According to GGA-PBE, a selenium-on-arsenic substitution (SeAs) (next to 1 Al and 3 In) in ordered In0.4Ga0.2Al0.4As [No. 8] (1 in every 15 substituted) has a unit-cell edge length a of 7.300 angstrom, a b-axis lattice constant of 4.196 angstrom, a c of 17.28 angstrom, an average bond length at the dopant site (4 nearest neighbors) of 2.684 angstrom and a ΔV_atom/V_atom of 1.275 %.
At the PBE+D3(BJ) level, ordered W0.5Mo0.5S2 [No. 51] shows a unit-cell edge length a of 12.10 angstrom, a b-axis lattice constant of 3.152 angstrom and a c of 5.459 angstrom.
According to GGA-PBE, a vanadium-on-tungsten substitution in WSBr [No. 216] (1 in every 8 substituted) has a unit-cell edge length a of 10.06 angstrom, an average bond length at the dopant site (3 nearest neighbors) of 2.304 angstrom and a ΔV_atom/V_atom of -0.090 %.
According to GGA-PBEsol, a platinum-on-copper substitution (PtCu) (site 2 of 2) in Sn2Cu3Ni3 [No. 25] (1 in every 12 substituted) has a unit-cell edge length a of 4.280 angstrom, a b-axis lattice constant of 5.361 angstrom, a c of 4.582 angstrom, an average bond length at the dopant site (12 nearest neighbors) of 2.696 angstrom and a ΔV_atom/V_atom of 0.983 %.
According to GGA-PBEsol, Sb substituting for Si (site 5 of 5) in Si5Ge2Sn3 [Cm] (20% Sb) has a unit-cell edge length a of 21.54 angstrom, a b-axis lattice constant of 4.291 angstrom, a c of 5.835 angstrom, an average bond length at the dopant site (4 nearest neighbors) of 2.671 angstrom and a ΔV_atom/V_atom of 7.568 %.
According to r²SCAN, In3NPAs [No. 156] has a unit-cell edge length a of 4.004 angstrom and a c of 9.941 angstrom.
According to GGA-PBEsol, Y2Sc2Si3 [P-6m2] has a unit-cell edge length a of 4.714 angstrom, a c of 8.941 angstrom, a density ρ of 3.397 g/cm³, a nearest-neighbor distance averaged over all atoms of 2.622 angstrom and a min. internuclear distance of 2.494 angstrom.
According to GGA-PBEsol, PtNiGeSi [Pmn21] has a unit-cell edge length a of 3.519 angstrom, a b-axis lattice constant of 5.488 angstrom and a c of 5.832 angstrom.
At the GGA-PBEsol level, Ni2CoFe2 [No. 107] shows a unit-cell edge length a of 2.457 angstrom, a c of 17.77 angstrom, a density ρ of 8.916 g/cm³, a nearest-neighbor distance averaged over all atoms of 2.452 angstrom and a min. internuclear distance of 2.445 angstrom.
According to GGA-PBEsol, Ni substituting for Li in KLiTe [P4/nmm] (under +1.5% of biaxial strain in the (001) plane, 1 in 8) has a unit-cell edge length a of 4.849 angstrom, a c of 7.452 angstrom, an average bond length at the dopant site (4 nearest neighbors) of 2.703 angstrom and a ΔV_atom/V_atom of -1.311 %.
When TlMgLi2 (Fm-3m) is measured, a = 6.803 Å (diffraction). At the GGA-PBEsol level, TlMgLi2 [No. 225] shows a unit-cell edge length a of 6.660 angstrom, a density ρ of 5.453 g/cm³, a nearest-neighbor distance averaged over all atoms of 2.884 angstrom and a min. internuclear distance of 2.884 angstrom.
According to GGA-PBE, a nitrogen-on-oxygen substitution (NO) (next to 1 Ta) in TaAlSr4O8 [No. 12] (x_N = 12.5%) has a unit-cell edge length a of 13.38 angstrom, a b-axis lattice constant of 3.972 angstrom, a c of 7.802 angstrom, an average distance from the dopant site to its nearest neighbor of 2.057 angstrom and a ΔV_atom/V_atom of 1.374 %.
At the r²SCAN level, an arsenic-on-carbon substitution (AsC) (next to 4 Si) in ordered Sn0.125Si0.875C [No. 216] (x_As = 12.5%) shows a unit-cell edge length a of 9.158 angstrom, an average bond length at the dopant site (4 nearest neighbors) of 2.262 angstrom and a ΔV_atom/V_atom of 9.238 %.
In the lab, SnS (Pnma) shows a = 11.19, b = 3.98, c = 4.33 Å (295 K, synchrotron powder XRD, on the paper's own axes) and a density of 5.22 g/cm³ (orthorhombic, 298 K). At the GGA-PBEsol level, SnS [Pnma] shows a unit-cell edge length a of 11.14 angstrom, a b-axis lattice constant of 3.988 angstrom, a c of 4.229 angstrom, a density ρ of 5.332 g/cm³, a nearest-neighbor distance averaged over all atoms of 2.626 angstrom and a min. internuclear distance of 2.626 angstrom.
At the GGA-PBEsol level, GaAlNP [No. 160] shows a unit-cell edge length a of 3.501 angstrom and a c of 17.45 angstrom.
According to GGA-PBEsol, AgCoSi4 [No. 166] has a unit-cell edge length a of 3.793 angstrom, a c of 21.77 angstrom, a density ρ of 5.125 g/cm³, a nearest-neighbor distance averaged over all atoms of 2.333 angstrom and a min. internuclear distance of 2.242 angstrom.
According to GGA-PBEsol, ordered Mg0.75Cd0.125Zn0.125O [No. 123] has a unit-cell edge length a of 4.325 angstrom and a c of 8.580 angstrom.
According to GGA-PBEsol, HfWCo [Fmmm] has a unit-cell edge length a of 4.909 angstrom, a b-axis lattice constant of 8.517 angstrom, a c of 8.631 angstrom, a density ρ of 15.51 g/cm³, a nearest-neighbor distance averaged over all atoms of 2.543 angstrom and a min. internuclear distance of 2.455 angstrom.
According to GGA-PBE, a nitrogen-on-carbon substitution (NC) in ZrCu2MgC2 [No. 123] (x_N = 25%) has a unit-cell edge length a of 4.592 angstrom, a c of 3.784 angstrom, an average bond length at the dopant site (2 nearest neighbors) of 1.914 angstrom and a ΔV_atom/V_atom of -1.293 %.
According to DFT-LDA, Pd substituting for Au in delta-AuSn [P63/mmc] (6.25% Pd) has a unit-cell edge length a of 4.275 angstrom, a c of 5.501 angstrom, an average bond length at the dopant site (8 nearest neighbors) of 2.750 angstrom and a ΔV_atom/V_atom of -1.241 %.
According to GGA-PBEsol, Al2Ru [No. 123] has a unit-cell edge length a of 4.180 angstrom and a c of 2.839 angstrom.
According to GGA-PBEsol, O substituting for Br in Sr2BN2Br [R-3m] (1 in 4) has a unit-cell edge length a of 4.073 angstrom, a c of 25.66 angstrom, an average bond length at the dopant site (6 nearest neighbors) of 2.946 angstrom and a ΔV_atom/V_atom of -3.576 %.
According to r²SCAN, a tin-on-antimony substitution (SnSb) (next to 1 Cd and 3 In) in CdInSrSb2 [No. 156] (x_Sn = 16.7%) has a unit-cell edge length a of 4.916 angstrom, a c of 7.605 angstrom, an average bond length at the dopant site (4 nearest neighbors) of 2.915 angstrom and a ΔV_atom/V_atom of -0.713 %.
According to GGA-PBEsol, BiMg2SbN4 [No. 119] has a unit-cell edge length a of 4.585 angstrom, a c of 9.398 angstrom, a density ρ of 7.319 g/cm³, a nearest-neighbor distance averaged over all atoms of 2.286 angstrom and a Mg–neighbour distance averaged over the 6 closest atoms of 2.308 angstrom.